Simulation summary

YSi2TaO8 (I-4m2), sheared by +3% between the [001] and [110] axes by DFT (PBEsol) -> calculated lowest direct band-gap energy E_dir 3.620 eV
MgZnO2 (P3m1), -2% biaxial strain in the (10-10) plane by PBE0@PBE -> calculated lowest direct band-gap energy E_dir 5.036 eV; vs observed: MgZnO2 (alloy, P63mc): band gap = 4.5 eV (film)
Ba2OS (R-3m) by HSE06@PBE -> calculated lowest direct band-gap energy E_dir 3.179 eV
PbSi2C3 (P3m1) by GW (G0W0 from PBE) -> calculated lowest direct band-gap energy E_dir 1.804 eV
ordered RuGe0.75Si0.25 (R3), ε_biax = +2% in the (0001) plane, all other strains zero by mBJ -> calculated lowest direct band-gap energy E_dir 0.235 eV
rutile-type silicon dioxide by GW (G0W0 from PBE) -> calculated lowest direct band-gap energy E_dir 8.572 eV; vs observed: optical gap = 8.75 eV (single crystal, 290 K, optical absorption threshold)
cubic perovskite barium titanium oxide, uniaxial [111] strain of +2%, laterally clamped by GW (G0W0 from PBE) -> calculated lowest direct band-gap energy E_dir 2.960 eV; vs observed: unstrained BaTiO3 (Pm-3m): band gap = 3.41 eV (thermal gap from high-temperature equilibrium conductivity (above 600 C), conductivity minimum vs PO2)
In3Ga2AlP6 (P3m1), -1.2% (0001) biaxial strain by HSE06@PBE -> calculated lowest direct band-gap energy E_dir 1.645 eV
HfGeO4 (hafnium germanate) (I-4m2) by GW (G0W0 from PBE) -> calculated lowest direct band-gap energy E_dir 5.604 eV
NaLiI6O16 (P-4), -1.6% (100) biaxial strain by r²SCAN+D3(BJ)-ATM (remark: doubtful: the cells may differ in a second way, such as a distortion that only some of them made, so their differences needn't come from the stated change) -> calculated lowest direct band-gap energy E_dir 3.465 eV
BiAsSe2Te, 2D sheet by DFT (PBE) -> calculated lowest direct band-gap energy E_dir 1.105 eV
Mg3Zn5S8 (Pm), +2% biaxial strain in the (100) plane, other dimensions held by HSE06@PBE -> calculated lowest direct band-gap energy E_dir 3.305 eV
HfWO5 (Pmn21), ε_biax = +2% in the (100) plane, all other strains zero by PW91 -> calculated lowest direct band-gap energy E_dir 1.039 eV
MgHf2O5 (Cmcm), uniaxial strain ∥ [001]: +2.25% by WC -> calculated lowest direct band-gap energy E_dir 4.912 eV
tetragonal calcium titanium oxide (I4/mcm), uniaxial [110] strain of -3%, laterally clamped by r2SCAN meta-GGA -> calculated lowest direct band-gap energy E_dir 2.764 eV; vs observed: unstrained CaTiO3 (orthorhombic perovskite, Pnma): smallest direct gap = 3.5 eV (Gamma-Gamma, approximate)
ordered PbSe0.5Te0.5, 2D sheet by PBE0@PBE -> calculated lowest direct band-gap energy E_dir 1.886 eV
H2PbAlO2F3 (P-1), +2.4% (001) biaxial strain by HSE06@PBE -> calculated lowest direct band-gap energy E_dir 6.096 eV
VCoSi (F-43m) by DFT-LDA -> calculated lowest direct band-gap energy E_dir 0.965 eV
CaCdF4 (P4/mmm), -0.8% (100) biaxial strain by GW (G0W0 from PBEsol) -> calculated lowest direct band-gap energy E_dir 7.202 eV
ZnF2 (zinc difluoride) (Fm-3m), P = 2.5 GPa by r2SCAN meta-GGA -> calculated lowest direct band-gap energy E_dir 5.313 eV; vs observed: ZnF2 (P42/mnm) at ambient pressure: band gap = 7.0 eV
ordered Ge1.5Si1.5N4 (Pm), -2% (001) biaxial strain by HSE06@PBE -> calculated lowest direct band-gap energy E_dir 4.662 eV
GaAlPAs (P3m1), -0.5% (0001) biaxial strain by GW (G0W0 from PBE) -> calculated lowest direct band-gap energy E_dir 2.036 eV
rhombohedral aluminium carbide (R-3m) by DFT (PBE) -> calculated lowest direct band-gap energy E_dir 1.985 eV
YBiAl2O6 (R32) by HSE06 hybrid DFT -> calculated lowest direct band-gap energy E_dir 3.734 eV